HfMoN (hafnium molybdenum nitride) (P3m1)
functional: DFT-PBEsol
V/N: 13.5 Å³/atom

Al2PAs (P3m1)
functional: revTPSS
V/N: 21.7 Å³/atom

gallium monoarsenide, under 3 GPa pressure
functional: DFT-PBE
V/N: 22.7 Å³/atom
experiment: GaAs (F-43m) at ambient pressure: volume 22.59 Å³/atom (diffraction)

Al4As3N (P-43m)
functional: GFN1-xTB (tight binding)
V/N: 18.9 Å³/atom

zinc-blende ZnS (F-43m), +1.2% biaxial strain parallel to (001)
functional: DFT-PBE
V/N: 20.3 Å³/atom
experiment: unstrained ZnS (F-43m): volume 19.78 Å³/atom (diffraction)

ZnO (F-43m), -1.2% uniaxial strain along [110]
functional: DFT (r2SCAN)
V/N: 11.8 Å³/atom
experiment: unstrained ZnO (P63mc): volume 11.90 Å³/atom (298 K, diffraction)

indium monophosphide, +1.5% [001] uniaxial strain
functional: GFN1-xTB (tight binding)
V/N: 26.8 Å³/atom
experiment: unstrained InP (F-43m): volume 25.03 Å³/atom (diffraction)

c-boron monophosphide, under 5 GPa pressure
functional: DFT-PBE
V/N: 11.4 Å³/atom
experiment: BP (F-43m) at ambient pressure: volume 11.68 Å³/atom (diffraction)

B20 cobalt monosilicide, under 1.5 GPa pressure
functional: GFN1-xTB (tight binding)
V/N: 11.4 Å³/atom

YSeH (P-6m2), +1.6% [11-20] uniaxial strain
functional: MACE-MPA-0+D3(BJ) (machine-learned potential)
V/N: 16.5 Å³/atom

SiGe (P-6m2), +2.4% biaxial strain in the (0001) plane
functional: MACE-MPA-0 (machine-learned potential)
V/N: 22.7 Å³/atom

body-centered cubic vanadium metal
functional: DFT-PBE
V/N: 13.5 Å³/atom
experiment: volume 13.86 Å³/atom (diffraction)

TaWMo intermetallic (I4mm)
functional: DFT-PBE
V/N: 16.5 Å³/atom

iridium
functional: optB88-vdW
V/N: 14.5 Å³/atom
experiment: volume 14.15 Å³/atom (diffraction)

CdCl2-type CdBr2 (R-3m), +2.4% biaxial strain in the (0001) plane
functional: rev-vdW-DF2
V/N: 29.9 Å³/atom

WMoC (tungsten molybdenum carbide) (R3m)
functional: PET-OMat-S (machine-learned potential)
V/N: 12.5 Å³/atom